DFT results

Crystal, Space group, Functional, Poisson's ratio (Hill average), Longitudinal speed of sound in a polycrystal [km/s], Transverse speed of sound in a polycrystal [km/s], Elastic Debye temperature [K], lab value
NbN, Fm-3m, PBE, 0.314, 7.677, 3.998, 600.4, "Poisson's ratio 0.26 (sound velocity), Debye temperature 363 K (calorimetric, heat capacity); NbN (hexagonal epsilon-NbN, P63/mmc): longitudinal speed of sound 8.77 km/s (ceramic, 300 K, ultrasonic interferometry), transverse speed of sound 4.91 km/s (ceramic, 300 K, ultrasonic interferometry)"